DFT results

Formula	Symmetry	System	lab value	Theory	Remark	Result
LaYAl2O6	#155	(0001) plane strained biaxially by -0.5%	-	GGA-PBE	-	strain normal to the (0001) plane 0.240 %
Pb2SrCl6	#139	-	-	LDA	-	mean electron mass 0.77 electron masses
Li2TaNbO6	#146	(10-10) plane strained biaxially by +2.25%	-	GGA-PBEsol	-	lattice constant c 14.51 Å; density 5.577 g/cm³; mean distance to the nearest neighbour 1.948 Å; shortest distance from Ta to its first shell of neighbours 1.906 Å; longest distance from Ta to its first shell of neighbours 2.111 Å; strain normal to the (10-10) plane -1.329 %
SnSi3O8	#12	uniaxial strain ε = -3% along [010]	-	GGA-PBEsol	-	energy relative to the unstrained cell 13.49 meV/atom; uniaxial stress, positive in tension -16.31 GPa
10H-zinc sulphide	-	uniaxial strain ε = -1% along [1-100]	unstrained ZnS (10-layer polytype, P63mc): volume = 19.76 Å³/atom (diffraction)	Stillinger-Weber (force field)	-	volume 19.7 Å³ per atom
KNaGeAs2	#46	(001) plane strained biaxially by -0.5%	-	WC	-	computed smallest direct gap 0.634 eV
InNi2BiSb2	R3m	-	-	PET-OMat-S (machine-learned potential)	-	lowest optical phonon at the zone centre (negative if imaginary) 55.80 cm⁻¹
Cd2Bi	P-6m2	-	-	r²SCAN	doubtful: it includes the strain energy of another functional's geometry	energy relative to the P6/mmm structure 2.91 meV/atom
WMoSTe3	#156	uniaxial strain ε = -2.4% along [1-100]	-	rVV10	-	lowest optical phonon at the zone centre (negative if imaginary) 23.15 cm⁻¹
MgZnCl4	#10	-	-	PBE+D3(BJ)	-	mean distance from the Mg site to its 6 nearest neighbours 2.494 Å
InGaAlN3	#156	at p = 3 GPa	-	HSE06@PBE	-	computed smallest direct gap 1.947 eV
In4Ga2P3Sb3	Cm	+1.6% biaxial strain in the (001) plane	-	MACE-MPA-0+D3(BJ) (machine-learned potential)	-	energy relative to the unstrained cell 3.348 meV/atom; mean in-plane stress, positive in tension 1.195 GPa
PbGeO2	#129	-	-	rev-vdW-DF2	-	computed smallest direct gap 1.571 eV
Zn2ScAl3O8	R-3m	-	-	CHGNet 0.3.0 (machine-learned potential)	-	volume 10.4 Å³ per atom
Sc2InAlN4	Pmmm	-	-	GGA-PBEsol	-	hole mass (harmonic mean over directions) 0.366 m_e
TaZn2	Fd-3m	+1% uniaxial strain along [111], other dimensions held	-	LDA (VWN)	doubtful: it includes the strain energy of another functional's geometry	energy relative to the unstrained cell 11.52 meV/atom